Calculated properties

Compound & Space group & Case & Functional & Volume [Å³/atom] & lab value \\
\hline
BaSi2 & P4332 & -2.4% biaxial strain in the (001) plane & PET-OMat-S (machine-learned potential) & 25.3 & unstrained BaSi2 (P-3m1): volume 25.20 Å³/atom (diffraction) \\
K4Na2AsSb & P-6m2 & - & r2SCAN & 34.9 & - \\
Sb$_{2}$O$_{2}$Se & I4/mmm & - & HSE06 & 16.7 & - \\
intermetallic ScCo$_{3}$Al$_{4}$ & Im$\bar{3}$m & - & PBEsol & 13.1 & - \\
strontium aluminum phosphide (SrAl$_{2}$P$_{2}$) & P6$_{3}$/mmc & - & LDA & 21.7 & - \\
BaAu$_{2}$BAs & I4mm & - & r2SCAN+D3(BJ) & 23.3 & - \\
Ag2ZnSnS4 & I-42m & +0.5% biaxial strain in the (001) plane & r2SCAN & 23.0 & - \\
8H-ZnS & - & biaxially strained by +1.6% in the (11$\bar{2}$0) plane & r2SCAN & 20.0 & unstrained ZnS (8-layer polytype, P63mc): volume 19.71 Å³/atom (diffraction) \\
intermetallic MoIrCuAl$_{3}$ & P2/m & - & PBEsol & 16.9 & - \\
ZrTi$_{7}$C$_{2}$N$_{2}$ & Imm2 & - & PET-MAD-S 1.6 (machine-learned potential) & 13.2 & - \\
In$_{3}$GaNSb$_{3}$ & Pm & - & HSEsol & 26.8 & - \\
magnesium zinc selenide (MgZn$_{5}$Se$_{6}$) & P3m1 & - & PET-OMAD-S (machine-learned potential) & 23.0 & - \\